Ba2BiNbO6 (C2/m) by PBEsol → mean atomic volume 15.5 Å3/atom
copper cadmium tin selenide (Cu2CdSnSe4) (Fmm2) by r2SCAN → mean atomic volume 24.6 Å3/atom [experiment: Cu2CdSnSe4 (I-42m): volume = 24.26 Å³/atom (diffraction)]
TaNbCN (R-3m), uniaxially strained by +2.4% along [0001] by TPSS → near-Fermi-level density of states (DOS, window half-width ≈ 0.2 eV) 0.282 states/eV per atom
sodium tin arsenide (NaSn2As2) (R-3m), uniaxially strained by +0.75% along [1-100] by PET-MAD-S 1.6 (machine-learned potential) → ΔE vs. the undeformed cell 0.194 meV/atom, stress along the uniaxial loading direction (positive for tension) 0.334 GPa
lithium gallium manganese oxide (LiGaMn2O6) (R3), ferromagnetic by HSE06 → maximum site-projected spin moment 3.010 μ_B
ordered TiSi1.25Ge0.75 (Cm) by r2SCAN → near-Fermi-level density of states (DOS, window half-width ≈ 0.4 eV) 0.285 states/eV per atom
IrPt5 intermetallic (C2/m), under 4 GPa pressure by HSE06 → near-Fermi-level density of states (DOS, window half-width ≈ 0.2 eV) 0.996 states/eV per atom
potassium manganese vanadium fluoride (KMnVF6) (P312), (0001) in-plane biaxial strain of -2% by HLE16 → net spin moment 0.78 μB per atom